Computed values

| formula | symmetry | system | method | result | expt. |
|---|---|---|---|---|---|
| delafossite GaAgO2 | R-3m | [0001] axis strained uniaxially by -0.8% | HSE06 | computed Eg (direct) 3.570 eV; strain energy per atom 1.035 meV atom⁻¹; σ_uniaxial (tensile > 0) -3.315 GPa | unstrained GaAgO2 (β, Pna21): band gap = 2.1 eV |
| Tl3AsS3 | R3m | - | LDA | computed Eg (direct) 0.430 eV | - |
| C18H14O2S2 | P-1 | pressure: 2 GPa | r2SCAN+D3(BJ)-ATM | computed Eg (direct) 1.108 eV | - |
| Al2Sc2YN5 | C2/m | under biaxial strain of -1% in the (001) plane | r2SCAN | computed Eg (direct) 1.599 eV | - |
| C10H8Br2F2N2Pd | P-1 | pressure: 0.5 GPa | HSE06 | computed Eg (direct) 3.692 eV | - |
| ferroelectric NbLiO3 | - | shear strain of +6.75% between the [0001] and [11-20] directions | HSE06 | computed Eg (direct) 5.043 eV; strain energy per atom 9.386 meV atom⁻¹; τ_shear 4.426 GPa | unstrained NbLiO3 (R3c): smallest direct gap = 4.3 eV (single crystal, 298 K, direct transition) |
| wurtzite-stannite ZnCu2SiSe4 | - | pressure: 2 GPa | HSE12 | computed Eg (direct) 2.184 eV; median optical transition energy 6.597 eV | ZnCu2SiSe4 (wurtz-stannite, Pmn21) at ambient pressure: smallest direct gap = 2.35 eV (300 K) |
| zinc-blende SiGe | - | [001] axis strained uniaxially by -1.2% | HSE06 | computed Eg (direct) 2.479 eV; strain energy per atom 1.169 meV atom⁻¹; σ_uniaxial (tensile > 0) -1.443 GPa | - |
| Sb2S3 | P2_1/m | - | HSE06+D3(BJ) | computed Eg (direct) 1.539 eV; direction-averaged hole mass mh (harmonic mean) 0.245 m₀; median optical transition energy 3.472 eV | Sb2S3 (Pnma): smallest direct gap = 1.72 eV (single crystal, direct, optical absorption) |
| C4H20Cl6Ir2O6 | P-1 | - | HSE06+D3 | computed Eg (direct) 3.780 eV | - |
| dimorphite (As4S3) | Pnma | under biaxial strain of +1% in the (001) plane, other dimensions fixed | DD-r2SCANH | computed Eg (direct) 3.642 eV | - |
| C13H6S12 | P-1 | pressure: 0.5 GPa | HSE12 | computed Eg (direct) 2.305 eV; direction-averaged hole mass mh (harmonic mean) 1.122 m₀ | - |
| CrCu2Se4 | I-42m | +2% strain along [001], no Poisson relaxation | r2SCAN+rVV10 | computed Eg (direct) 0.443 eV | - |
| InGaAl3Sb5 | Cm | +1.6% biaxial strain in the (001) plane, other dimensions held | r2SCAN+rVV10 | computed Eg (direct) 0.867 eV | - |
| CClN | I4mm | - | revTPSS | computed Eg (direct) 6.054 eV | - |
| AgAuAl2S4 | P2221 | on the lattice of AgAuGa2S4 | HSE06 | computed Eg (direct) 2.378 eV | - |
| orthorhombic GeSe | - | +1.5% strain along [010], no Poisson relaxation | DD-RSH-CAM | computed Eg (direct) 1.475 eV | unstrained GeSe (Pnma): smallest direct gap = 1.15 eV (single crystal, room-temperature absorption) |
| Pb3Sr2O8 | C2/m | lattice parameters set to Sr2Sn3O8 values | evGW@r2SCAN | computed Eg (direct) 3.751 eV | - |
| B6PBi3Sb2 | P3m1 | - | HSE06 | computed Eg (direct) 0.462 eV | - |
| Mg6GeO8 | Fm-3m | under biaxial strain of -0.8% in the (001) plane | LDA | computed Eg (direct) 4.383 eV | - |
| C6H12O6Re2S2 | P-1 | pressure: 2 GPa | r2SCAN+rVV10 | computed Eg (direct) 2.284 eV | - |
| HZn2PS5 | P-1 | - | HSE06@PBE | computed Eg (direct) 3.375 eV | - |
| CTe2 | Pbcn | - | HSE12s | computed Eg (direct) 1.510 eV; direction-averaged hole mass mh (harmonic mean) 0.478 m₀ | - |
| TiZrLaKO6 | F-43m | - | QSGW | computed Eg (direct) 4.769 eV | - |
| PtSnTiS6 | P3m1 | - | ωB97X | computed Eg (direct) 5.480 eV | - |
| Al4AsP3S8Se8 | C2 | - | PBEsol | computed Eg (direct) 1.208 eV | - |
| RbAlBiH | R3m | - | TASK | computed Eg (direct) 1.979 eV | - |
| LuAgO2 | P63/mmc | +3.38% shear strain between [0001] and [1-100] | DD-RSH-CAM | computed Eg (direct) 4.953 eV | - |
| Pb4Ca2Se3S3 | P2/m | - | HISS | computed Eg (direct) 1.720 eV; direction-averaged hole mass mh (harmonic mean) 0.243 m₀ | - |
| Cd2AuAg3O8 | P-1 | - | PBEsol | computed Eg (direct) 0.992 eV | - |
| Kr | Fm-3m | pressure: 6 GPa | HISS | computed Eg (direct) 9.767 eV; direction-averaged hole mass mh (harmonic mean) 0.998 m₀ | Kr (solid, Fm-3m) at ambient pressure: band gap = 11.6 eV (single crystal) |
| B7N2P2As3 | Cm | - | HSE06 | computed Eg (direct) 1.817 eV; direction-averaged hole mass mh (harmonic mean) 0.294 m₀ | - |